{"compound": "monoclinic ordered Ti₀.₅Zr₀.₅O₂", "space_group": "C2/m", "system": "uniaxial strain ε = +3% along [001]", "method": "WC", "calculated lowest direct bandgap [eV]": 3.395, "experiment": "unstrained Ti0.5Zr0.5O2 (alloy, Pbcn): band gap 3.65 eV (diffuse reflectance at room temperature)"}
{"compound": "monoclinic ordered Sn₀.₁₂₅Ge₀.₈₇₅Se₀.₁₂₅Te₀.₈₇₅", "space_group": "Cm", "method": "DFT-r2SCAN", "harmonic mean of the directional hole effective masses [m_e]": 0.142}